First-principles data

[GLLB-SC] MgTiS3 (space group P1), +2.25% shear strain between [100] and [010] (remark: doubtful: the differences between the cells may be largely numerical noise or rounding): computed band gap = 0.83 eV
[GGA-PBE] NiCoC2O6 (space group R-3), +0.8% biaxial strain in the (10-10) plane: computed band gap = 0.53 eV
[PBE0@PBE] AlGaO3 (space group Cm), -2.25% biaxial strain in the (100) plane: computed band gap = 5.89 eV; vs experiment: AlGaO3 (alloy, R-3c): band gap 6.45 eV (film, XPS energy-loss onset)
[HSE06+D3(BJ)-ATM] BiLiO2 (space group R-3m): computed band gap = 2.13 eV
[HSE06@PBE] SiC (space group P6_3mc), +0.5% biaxial strain in the (0001) plane (remark: doubtful: the k-mesh, or the interpolation on it, may be too coarse): computed band gap = 2.88 eV; vs experiment: unstrained SiC (6H): band gap 3.0 eV (approximate value)
[GGA-PBEsol] WTiO5 (space group Pm): computed band gap = 1.26 eV
[vdW-DF2] CrLa2O4 (space group I4/mmm): computed band gap = 0.00 eV
[LAK] wurtzite ZnS (space group P63mc), started as wurtzite: computed band gap = 3.40 eV; vs experiment: band gap 3.89 eV (2H)
[GGA-PBE] Ir2GdKS6 (space group P4/mmm): computed band gap = 0.00 eV
[r²SCAN] LiSbCr4O8 (space group Imm2): computed band gap = 1.51 eV
[r²SCAN] Sn3VS8 (space group P2/m): computed band gap = 0.00 eV
[GGA-PBE] TiSiO4 (space group F-43m): computed band gap = 4.14 eV
[GW (G0W0 from PBEsol)] rock-salt SrSe: computed band gap = 3.53 eV; vs experiment: band gap 3.81 eV (NaCl type, single crystal, 2 K, indirect, X conduction band to Gamma valence band)
[r²SCAN] YAg2 (space group P6/mmm): computed band gap = 0.00 eV
[GGA-PBEsol] SrAl2TiO6 (space group P4/mmm): computed band gap = 0.38 eV
[rev-vdW-DF2] ordered InTe0.5Se0.5 (space group R3m): computed band gap = 0.00 eV
[RPBE] ZnHgBeTe3 (space group Cm): computed band gap = 1.07 eV
[DFT-LDA] ordered CdS0.6Se0.4 (space group R3m): computed band gap = 0.51 eV
[PBE+D3(BJ)] ordered Zr0.5Ti0.5Br1.5Cl1.5 (space group P31m), +1% biaxial strain in the (0001) plane: computed band gap = 0.00 eV
[GGA-PBEsol] B31 RhGe, +2.4% uniaxial strain along [100]: computed band gap = 0.00 eV; vs experiment: unstrained RhGe (Pnma): band gap 0 eV (a metal, no gap)
[GGA-PBE] PbMo6Se4S4 (space group P-1), +1% biaxial strain in the (001) plane, other dimensions held: computed band gap = 0.00 eV
[GGA-PBE] Sc2AlN3 (space group P-3m1): computed band gap = 0.43 eV
[GGA-PBEsol] stannite CdCu2SiTe4 (space group I-42m), at 8 GPa: computed band gap = 0.57 eV
[revPBE] galena (PbS), +2.25% biaxial strain in the (001) plane, other dimensions held: computed band gap = 0.68 eV; vs experiment: unstrained PbS (NaCl type, Fm-3m): band gap 0.42 eV (300 K, direct)